Simulation summary

At the vdW-DF-cx level, orthorhombic Ca5Si7 (Cmcm, no. 63) shows a volume of 21.6 Å³/atom. At the r²SCAN level, monoclinic MoGd2O6 shows a volume of 13.2 Å³/atom. At the r²SCAN level, trigonal Rh12U2Si7 (P-3, no. 147) shows a volume of 14.9 Å³/atom. According to r²SCAN, monoclinic NaNb2O8As (P2_1/c, no. 14) has a volume of 13.0 Å³/atom. According to r²SCAN, trigonal Sn2Ba (P-3m1, no. 164) has a volume of 35.9 Å³/atom. Experimentally, Sn2Ba (P-3m1) has a volume of 34.65 Å³/atom (293 K, diffraction). At the r²SCAN level, tetragonal Co5Fe4 (I4/mmm, no. 139) shows a volume of 11.4 Å³/atom. At the r²SCAN level, tetragonal La3NaTe4 (I4/mmm, no. 139) shows a volume of 34.1 Å³/atom. According to HSEsol, CsErCdTe3 (Cmcm) has a volume of 36.2 Å³/atom. Experiment gives it a volume of 36.59 Å³/atom (293 K, diffraction). According to r²SCAN, monoclinic Zn2CdO3 (Cc, no. 9) has a volume of 13.1 Å³/atom. According to r²SCAN, cubic Au6Ca2Si (Fm-3m, no. 225) has a volume of 20.4 Å³/atom. At the r²SCAN level, MnGe2 (I4/mcm) shows a volume of 15.2 Å³/atom. According to r²SCAN+U, triclinic Li4Fe(P3O9)2·4H2O (P-1, no. 2) has a volume of 10.6 Å³/atom.